formula	space group	case	functional	remark	result	measured
TiSi$_3$O$_8$	C2/m	-	HSEsol	-	calculated band gap 3.48 eV	-
Sr$_2$CaMoO$_6$	Fm-3m	-	DFT-PBEsol	-	calculated band gap 2.08 eV	Sr2CaMoO6 (P21/c): band gap 2.7 eV (powder, diffuse reflectance)
rock-salt LaAs	Fm-3m	-	DFT (LDA)	doubtful	density of states within about 0.2 eV of the Fermi level 0.099 states/eV per atom	-
Ba2NbZrO6	P4/mmm	-	DFT-PBEsol	-	volume 14.2 Å³ per atom	-
Al$_2$AsSb	Pmn2$_1$	uniaxially strained by -4.5% along [010], zero transverse strain	DFT-PBEsol	-	energy relative to the unstrained cell 20.27 meV/atom; uniaxial stress, positive in tension -5.696 GPa	-
B$_3$NP$_2$	P3m1	-	DFT-HSE06	-	calculated band gap 1.62 eV	-
Mg$_6$ZnO$_7$	C2/m	-	SevenNet-l3i5 (machine-learned potential)	-	volume 9.7 Å³ per atom	-
Mg$_3$ZnSe$_4$	P4/mmm	-	optB88-vdW	-	volume 20.6 Å³ per atom	-